CHGNet 0.3.0 (machine-learned potential) gives hcp Co [P63/mmc] a volume per atom of 10.9 A^3/atom. When it is measured, the volume is 11.08 Å³/atom (diffraction).